[PET-OMAD-S (machine-learned potential)] BaSrRu₄Ge₂AsP [Amm2]: K0 = 81 GPa
[PET-OMat-S (machine-learned potential)] Nb₂CrMn [Fm3̄m], +2% uniaxial strain along [001]: E(ε) − E(0) = 4.759 meV/atom, uniaxial stress σ (positive in tension) = 5.160 GPa
[r2SCAN+SOC] KTlI₂ [R3m]: average volume per atom = 44 A^3/atom
[r2SCAN+D3(BJ)] CuSeO3 [P-1], at 4 GPa (remark: not the ground state): maximum site-projected spin moment = 0.674 μ_B; vs experiment: CuSeO3 (monoclinic, P21/c) at ambient pressure: ordered moment = 0.73 μB (for Cu, 1.5 K, neutron diffraction)
[DFT (LDA)] Tl2SBr2Cl4 [I4/mmm]: Debye temperature derived from elastic moduli = 175.8 K
[DFT (LDA)] AuNiSn [P4/nmm], on the lattice of CuNiSn: D(E) averaged from about 0.2 eV below to about 0.2 eV above EF = 0.554 states/eV per atom
[PET-OMat-S+D3(BJ) (machine-learned potential)] TiNiGe [Pnma], -0.75% biaxial strain in the (001) plane: lowest optical phonon frequency at Γ (imaginary shown as negative) = 104.5 cm-1
[mBEEF] MoFe2InN [P4/mmm]: formation enthalpy = -0.1 eV atom⁻¹
[DFT-PBEsol] SrTiN2 [P4/nmm]: calculated direct gap Eg,dir = 0.719 eV; vs experiment: band gap = 1.63 eV (polycrystal, optical absorption edge)
[DFT-PBEsol] Hf₂MoCN₂ [Imm2]: average volume per atom = 11 A^3/atom
[DFT-PBEsol] LiAuH2 [R-3m]: modulus of rigidity (Hill average) = 21.86 GPa, Hill-averaged Young's modulus = 56.09 GPa, elastic stiffness coefficient c11 = 65.78 GPa, elastic stiffness coefficient c12 = 31.95 GPa, elastic stiffness coefficient c13 = 22.89 GPa, elastic stiffness coefficient c33 = 105.4 GPa
[DFT (r2SCAN)] rock-salt BaO, at 4 GPa: unit-cell parameter a = 5.457 Å, crystallographic density Dx = 6.266 g/cm3, mean NN distance = 2.729 Å, minimum first-shell distance around Ba = 2.729 Å, largest Ba–ligand distance in the first coordination shell = 2.729 Å, dilatation ΔV/V = -4.614 %; vs experiment: BaO (NaCl type, Fm-3m) at ambient pressure: a = 5.54 Å; BaO (rock salt, Fm-3m) at ambient pressure: density = 5.992 g/cm³ (298 K, X-ray density)
[hybrid DFT (HSE06)] MgAgAsO₄ [Cmcm]: calculated E_gap = 2.9 eV
[DFT (r2SCAN)] K₅AuI₄ [C2/m]: crystallographic density Dx = 3.462 g/cm3, mean NN distance = 3.472 Å, unit-cell parameter a = 16.45 Å, b-axis length = 4.963 Å, c lattice constant = 12.15 Å, β (conventional cell) = 119.5 deg
[hybrid DFT (HSE06)] WMn₂Si [Fm3̄m]: calculated E_gap = 0.0 eV
[PET-OMat-S (machine-learned potential)] Sr₄SiGeO₈ [F222]: lowest optical phonon frequency at Γ (imaginary shown as negative) = 73.87 cm-1
[DFT (r2SCAN)] Ni3PtAl4 [Pmmm] (remark: without LO-TO splitting): top zone-centre optical mode = 361 cm-1
[DFT-PBEsol] Li₂InGaSe₂Te₂ [C2]: average volume per atom = 27 A^3/atom
[DFT-PBEsol] Sr2TiNbO6 [I4/m]: formation enthalpy = -3.2 eV atom⁻¹
[PBEsol+DMFT] TiAlH₆ [R3̄]: calculated E_gap = 0.0 eV
[AM05] BaRh2Sn [R-3m]: formation enthalpy = -0.4 eV atom⁻¹
[DFT-PBEsol] Mg₂SiO₄ [P3̄m1]: lowest optical phonon frequency at Γ (imaginary shown as negative) = 145.3 cm-1, average high-frequency dielectric constant = 2.896, polarization-averaged long-wavelength refractive index = 1.702, ne − no = 0.027; vs experiment: Mg2SiO4 (forsterite, Pnma): size of the birefringence = 0.035 (at 589 nm); Mg2SiO4 (olivine): refractive index = 1.651 (at 589 nm, mean index)
[DFT (r2SCAN)] Tl₂Ga₂AlSb₅ [R3m]: calculated E_gap = 0.0 eV
[SevenNet-0 (machine-learned potential)] Ru₂PdPtO₈ [Immm]: average volume per atom = 11 A^3/atom